Calculated properties

GGA-PBEsol predicts that Co2Ge (space group Pnma) (no spin) has a lattice constant a of 4.937 angstrom, a unit cell dimension b of 3.753 angstrom, a unit-cell edge length c of 7.154 angstrom, a D_calc of 9.547 g/cm³ and a mean NN distance of 2.343 angstrom. In the lab, Co2Ge (hexagonal, P63/mmc) shows a density of 8.91 g/cm³ (theoretical). In the lab, Co2Ge (orthorhombic Co2Si-type, Pnma) shows a = 5.02, b = 3.82, c = 7.26 Å (XRD, on the paper's own axes).
GGA-PBEsol predicts that Fe2Pd5 (space group #15) (ε_[010] = -1.6%, uniaxial) has a lattice constant a of 12.11 angstrom, a unit cell dimension b of 4.565 angstrom, a unit-cell edge length c of 7.032 angstrom, a D_calc of 11.03 g/cm³, a mean NN distance of 2.612 angstrom and a shortest Pd–neighbor distance in the first coordination shell of 2.603 angstrom.
r²SCAN gives wurtzite ZnPo (+3% (0001) biaxial strain) a lattice constant a of 4.596 angstrom, a unit-cell edge length c of 7.229 angstrom, a D_calc of 6.890 g/cm³, a mean NN distance of 2.749 angstrom, a shortest Zn–neighbor distance in the first coordination shell of 2.749 angstrom and a largest Zn–ligand distance in the first coordination shell of 2.791 angstrom. As measured, unstrained ZnPo (sphalerite, F-43m) has a density of 7.2 g/cm³.
r²SCAN gives Sr4Zr3O10 (space group I4/mmm) (+1% uniaxial strain along [110]) a lattice constant a of 4.158 angstrom, a unit-cell edge length c of 29.23 angstrom, a D_calc of 5.154 g/cm³, a mean NN distance of 2.213 angstrom, a shortest Zr–neighbor distance in the first coordination shell of 2.073 angstrom and a largest Zr–ligand distance in the first coordination shell of 2.101 angstrom.
HSE gives Mg2C3 (space group #58) a lattice constant a of 5.266 angstrom, a unit cell dimension b of 6.395 angstrom, a unit-cell edge length c of 3.717 angstrom, a D_calc of 2.246 g/cm³, a mean NN distance of 1.668 angstrom and a shortest Mg–neighbor distance in the first coordination shell of 2.190 angstrom. Measurements on it find a = 5.279 Å (powder X-ray diffraction, on the paper's own axes) and a density of 2.21 g/cm³ (X-ray density).
GGA-PBEsol gives CsCl-type CoSi (ε_[111] = +0.5%, uniaxial) a lattice constant a of 2.754 angstrom, a D_calc of 6.915 g/cm³, a mean NN distance of 2.382 angstrom, a shortest Co–neighbor distance in the first coordination shell of 2.382 angstrom, a largest Co–ligand distance in the first coordination shell of 2.396 angstrom and an average lateral strain of -0.171 %. Experiment gives unstrained CoSi (cubic, P213) a density of 6.65 g/cm³.
HSE predicts that Ca5MgTe5S (space group Cm) has a lattice constant a of 7.650 angstrom, a unit cell dimension b of 13.13 angstrom, a unit-cell edge length c of 7.633 angstrom, a D_calc of 4.129 g/cm³, a mean NN distance of 2.946 angstrom and a β angle of the conventional unit cell of 110.2 degrees.
HSE gives LiTlTiF6 (space group #149) (+3% (0001) biaxial strain) a lattice constant a of 5.433 angstrom, a unit-cell edge length c of 5.950 angstrom, a D_calc of 4.074 g/cm³, a mean NN distance of 2.011 angstrom, a shortest Tl–neighbor distance in the first coordination shell of 2.852 angstrom and a largest Tl–ligand distance in the first coordination shell of 2.852 angstrom.
r²SCAN predicts that Ti3Cu4SiGe (space group #174) has a lattice constant a of 6.116 angstrom, a unit-cell edge length c of 3.828 angstrom, a D_calc of 6.676 g/cm³ and a mean NN distance of 2.418 angstrom.
r²SCAN predicts that Sr2MnO3 (space group C2/c) (-2% biaxial strain in the (001) plane) (remark: not the ground state) has a lattice constant a of 5.534 angstrom, a unit cell dimension b of 10.87 angstrom, a unit-cell edge length c of 12.24 angstrom, a D_calc of 5.034 g/cm³, a mean NN distance of 2.144 angstrom and a shortest Sr–neighbor distance in the first coordination shell of 2.419 angstrom.
GGA-PBEsol gives FeIr4 (space group #12) (-2% (001) biaxial strain) a lattice constant a of 8.272 angstrom, a unit cell dimension b of 3.713 angstrom, a unit-cell edge length c of 5.928 angstrom, a D_calc of 20.80 g/cm³, a mean NN distance of 2.608 angstrom and a shortest Fe–neighbor distance in the first coordination shell of 2.606 angstrom.
GGA-PBEsol predicts that CsUCuSe3 (space group #63) has a lattice constant a of 4.037 angstrom, a unit cell dimension b of 15.81 angstrom, a unit-cell edge length c of 10.50 angstrom, a D_calc of 6.656 g/cm³, a mean NN distance of 2.672 angstrom and a shortest U–neighbor distance in the first coordination shell of 2.781 angstrom. Measurements on it find a = 4.144, b = 15.786, c = 10.719 Å (153 K, diffraction, on the paper's own axes).
r²SCAN predicts that W2MoCo3 (space group #25) (+2.4% (010) biaxial strain) has a lattice constant a of 2.735 angstrom, a unit cell dimension b of 3.418 angstrom, a unit-cell edge length c of 8.437 angstrom, a D_calc of 13.48 g/cm³, a mean NN distance of 2.549 angstrom and a shortest Mo–neighbor distance in the first coordination shell of 2.616 angstrom.
r²SCAN predicts that MoCoSi (space group #62) has a lattice constant a of 6.019 angstrom, a unit cell dimension b of 3.586 angstrom, a unit-cell edge length c of 6.879 angstrom, a D_calc of 8.186 g/cm³ and a mean NN distance of 2.335 angstrom.
r²SCAN+D3(BJ) predicts that Hf5Se9Te (space group #156) (-1% (0001) biaxial strain) has a lattice constant a of 3.725 angstrom, a unit-cell edge length c of 31.47 angstrom, a D_calc of 7.600 g/cm³, a mean NN distance of 2.668 angstrom, a shortest Hf–neighbor distance in the first coordination shell of 2.632 angstrom and a largest Hf–ligand distance in the first coordination shell of 2.859 angstrom.
HSE gives Cd3HgTe4 (space group #25) a lattice constant a of 4.643 angstrom, a unit cell dimension b of 9.281 angstrom, a unit-cell edge length c of 6.560 angstrom, a D_calc of 6.157 g/cm³ and a mean NN distance of 2.841 angstrom.
r²SCAN+D3(BJ) gives Pt5S3Se6Te (space group P3m1) a lattice constant a of 3.713 angstrom, a unit-cell edge length c of 25.64 angstrom, a D_calc of 9.078 g/cm³, a mean NN distance of 2.489 angstrom, a shortest S–neighbor distance in the first coordination shell of 2.440 angstrom and a largest S–ligand distance in the first coordination shell of 2.461 angstrom.
r²SCAN predicts that PtIn2GeO6 (space group #146) (ε_[0001] = +1.2%, uniaxial) has a lattice constant a of 5.360 angstrom, a unit-cell edge length c of 14.38 angstrom, a D_calc of 8.259 g/cm³, a mean NN distance of 2.002 angstrom, a shortest Ge–neighbor distance in the first coordination shell of 1.906 angstrom and a largest Ge–ligand distance in the first coordination shell of 1.982 angstrom.
r²SCAN+D3(BJ) predicts that NbMo3Se7Te (space group #156) (+2% (0001) biaxial strain) has a lattice constant a of 3.438 angstrom, a unit-cell edge length c of 25.85 angstrom, a D_calc of 6.659 g/cm³, a mean NN distance of 2.576 angstrom, a shortest Te–neighbor distance in the first coordination shell of 2.715 angstrom and a largest Te–ligand distance in the first coordination shell of 2.715 angstrom.
HSE gives Ge2Te5 (space group #12) a lattice constant a of 14.10 angstrom, a unit cell dimension b of 4.148 angstrom, a unit-cell edge length c of 9.767 angstrom, a D_calc of 5.631 g/cm³, a mean NN distance of 2.735 angstrom and a β angle of the conventional unit cell of 126.1 degrees.
r²SCAN gives MnPtAl (space group #194) a lattice constant a of 4.327 angstrom, a unit-cell edge length c of 5.505 angstrom, a D_calc of 10.31 g/cm³ and a mean NN distance of 2.583 angstrom.
HSE predicts that NaLaIn2I6 (space group #146) (ε_[0001] = -3%, uniaxial) has a lattice constant a of 8.629 angstrom, a unit-cell edge length c of 21.32 angstrom, a D_calc of 4.179 g/cm³, a mean NN distance of 3.234 angstrom, a shortest Na–neighbor distance in the first coordination shell of 3.218 angstrom and a largest Na–ligand distance in the first coordination shell of 3.312 angstrom.
HSE predicts that Rb2Ag2ZrSe4 (space group #21) has a lattice constant a of 6.306 angstrom, a unit cell dimension b of 14.12 angstrom, a unit-cell edge length c of 6.284 angstrom, a D_calc of 4.711 g/cm³, a mean NN distance of 2.819 angstrom and a shortest Se–neighbor distance in the first coordination shell of 2.540 angstrom.
GGA-PBEsol gives Sc2MnZn (space group #65) (spin-parallel state) a lattice constant a of 4.471 angstrom, a unit cell dimension b of 4.475 angstrom, a unit-cell edge length c of 6.801 angstrom, a D_calc of 5.132 g/cm³ and a mean NN distance of 2.775 angstrom.